Calculated properties

Compound & Space group & Method & Result & observed \\
\hline
barium sulfide & Pm-3m, no. 221 & HSE06 hybrid DFT & calculated band gap 2.4 eV & BaS (Fm-3m): band gap = 3.88 eV \\
V2MoAl & P4/mmm & r2SCAN meta-GGA & interband ε2 (0.5 eV) 51; interband ε2 (0.75 eV) 48; interband ε2 (1 eV) 40; interband ε2 (1.25 eV) 30; interband ε2 (1.5 eV) 30; interband ε2 (2 eV) 29 & - \\
Nd(SO4)Cl & P21/c, no. 14 & r2SCAN meta-GGA & volume 15 Å³/atom & - \\
CuZnBr4 & I-4, no. 82 & r2SCAN+rVV10 shifted to the HSE06 gap & calculated onset above band gap 0.14 eV; onset of direct absorption at 10 per μm 2.19 eV; direct absorption at 589 nm 5.8 per μm; efficiency of an ideal solar cell 0.5 μm thick by direct absorption 20.6 % & - \\
BaCaMgAu2 & I-4m2, no. 119 & r2SCAN meta-GGA & unscreened plasma energy of free electrons 3.79 eV; lowest plasmon 4.06 eV; width of clear window above plasmon 0.00 eV; plasmonic quality −ε1/ε2 at 633 nm 0.65; sunlight absorbed by an opaque piece 33 %; daylight through a 10 nm film 38 % & - \\
Hf3CrCo8 & R3m, no. 160 & r2SCAN+SOC & magnetic anisotropy constant 1.42 MJ/m³; magnetic anisotropy energy 0.16 meV per magnetic atom; magnetic anisotropy field 3.6 T; magnetic hardness parameter 1.35; bound on the energy product 193 kJ/m³; spin magnetisation 0.99 T & - \\
Ag2TeCl6 & R-3, no. 148 & r2SCAN shifted to the HSE06 gap+SOC & refractive index at long wavelengths 2.21; electronic permittivity 4.86; refractive index at 589 nm 2.35; birefringence at long wavelengths 0.097; birefringence at 589 nm 0.122; Abbe number 9.6 & - \\
Nb3Fe8Cu & R3m & r2SCAN meta-GGA & shear modulus 88.9 GPa; Young's modulus 224 GPa; Poisson ratio 0.26; density 8.29 g/cm³; hydrostatic bulk modulus 156 GPa; universal anisotropy index 0.32 & - \\
KBaScCl6 & P-31c & r2SCAN+rVV10 & volume 31 Å³/atom & - \\
ScTi5C6 & C2/m, no. 12 & r2SCAN meta-GGA & plasma frequency 4.59 eV; rms Fermi velocity 6.17 ×10⁵ m/s; resistivity times mean free path 15.5 ×10⁻¹⁶ Ω m²; lowest plasma frequency 4.50 eV; highest plasma frequency 4.65 eV; resistivity times mean free path along best axis 14.9 ×10⁻¹⁶ Ω m² & - \\
Pd6Ag5Sb & Immm & r2SCAN meta-GGA & formation energy -0.2 eV/atom & - \\
FeNiGaAl & Pmmm, no. 47 & r2SCAN meta-GGA & largest spin moment within a sphere 2.04 μB & - \\
La6Ir4Pd & I-42m, no. 121 & r2SCAN meta-GGA & mean interband ε2 from 800 to 2500 nm 30 & - \\
KCdBe2F8 & C2/m, no. 12 & r2SCAN shifted to the HSE06 gap & refractive index at 589 nm (along b) 1.42; refractive index at 589 nm (along a) 1.45; refractive index at 589 nm (perpendicular to the ab plane) 1.99 & - \\
ordered BaTe0.5Se0.5 & P4/mmm, no. 123 & r2SCAN+rVV10 & volume 40 Å³/atom & - \\
Sr2Ir3AgSb4 & P-4m2, no. 115 & r2SCAN meta-GGA & absorption of a small sphere in water (400 to 700 nm) 27 μm²/μm³; absorption of a small sphere in water (700 to 1350 nm) 7.7 μm²/μm³ & - \\
Rb2SnBr2Cl4 & I4/mmm, no. 139 & r2SCAN+rVV10 & mean Bader charge (Rb) 0.88 e; mean Bader charge (Sn) 2.02 e; mean Bader charge (Br) -0.58 e; mean Bader charge (Cl) -0.66 e & - \\
C16H13NO2S & Cc, no. 9 & HSE06 hybrid DFT & calculated least direct gap 3.21 eV; calculated band gap with spin-orbit coupling 3.12 eV & - \\
YRu2Ge2 & I4/mmm & r2SCAN meta-GGA & electrons per atom (filled shells, Y 4d) 1.8; band centre from the Fermi level (filled shells, Y 4d) -2.60 eV; electrons per atom (filled shells, Ru 4d) 7.5; band centre from the Fermi level (filled shells, Ru 4d) -2.24 eV; electrons per atom (filled shells, Ge 4s) 1.3; band centre from the Fermi level (filled shells, Ge 4s) -9.34 eV & - \\
TlCdFe2I8 & P1, no. 1 & r2SCAN+U+rVV10 & nearest neighbours (Fe–I) 2.52 Å; nearest neighbours (Cd–I) 2.87 Å; nearest neighbours (Tl–I) 3.37 Å & - \\
C10H8N2O8Se2V2 & P-1, no. 2 & r2SCAN+rVV10 & electrons per atom (filled shells, C 2p) 2.6; band centre from the valence band top (filled shells, C 2p) -5.90 eV; electrons per atom (filled shells, O 2p) 4.7; band centre from the valence band top (filled shells, O 2p) -4.21 eV; electrons per atom (filled shells, Se 4p) 2.0; band centre from the valence band top (filled shells, Se 4p) -6.53 eV & - \\
CoTi2S4 & C2/m, no. 12 & r2SCAN meta-GGA & resistivity times mean free path along worst axis 81.3 ×10⁻¹⁶ Ω m² & - \\
CaSn2O2(PO4)2 & Fddd, no. 70 & r2SCAN meta-GGA & bulk modulus 125 GPa & - \\
Mg2Al3Sn & R-3m, no. 166 & r2SCAN meta-GGA & states at the Fermi level per eV per atom of its element (Al 3p) 0.30; states at the Fermi level per eV per atom of its element (Sn 5s) 0.068; states at the Fermi level per eV per atom of its element (Sn 5p) 0.38 & - \\
Zn2RhO4 & P4122, no. 91 & HSE06 hybrid DFT & sizes of the largest moments within atomic spheres (Rh) 0.59 μB & - \\
NiPd5Se & P4/mmm, no. 123 & r2SCAN meta-GGA & formation energy -0.1 eV/atom & - \\
Ba4SnP4 & P42/nmc, no. 137 & r2SCAN+rVV10 & elastic constant (C11) 67.7 GPa; elastic constant (C12) 36.4 GPa; elastic constant (C13) 29.3 GPa; elastic constant (C33) 65.8 GPa; elastic constant (C44) 17.9 GPa; elastic constant (C66) 32.5 GPa & - \\
C13H10O3 & P-1, no. 2 & r2SCAN+rVV10 & nearest neighbours (C–H) 1.08 Å; nearest neighbours (C–O) 1.22 Å; nearest neighbours (C–C) 1.36 Å & - \\
Sc2Rh5InSi2 & P4/mbm, no. 127 & r2SCAN meta-GGA & mean interband ε2 from 800 to 2500 nm 31 & - \\
HfZr6Rh2 & C2/m, no. 12 & r2SCAN meta-GGA & plasma frequency 3.35 eV; rms Fermi velocity 3.15 ×10⁵ m/s; resistivity times mean free path 14.9 ×10⁻¹⁶ Ω m²; lowest plasma frequency 2.70 eV; highest plasma frequency 4.34 eV; resistivity times mean free path along best axis 9.16 ×10⁻¹⁶ Ω m² & - \\
ScNiRuAl & Pmmm, no. 47 & r2SCAN meta-GGA & field gradient Vzz (Al) -1.99 ×10²¹ V/m²; field gradient's asymmetry (Al) 0.23; quadrupole coupling size (Al) 7.05 MHz; highest NQR line (Al) 2.09 MHz & - \\
rubidium magnesium chloride & P63/mmc, no. 194 & r2SCAN+SOC & valence spin splitting 0.00 meV; valence spin splitting coefficient α 0.00 eV Å; conduction spin splitting 0.00 meV; conduction spin splitting coefficient α 0.00 eV Å & - \\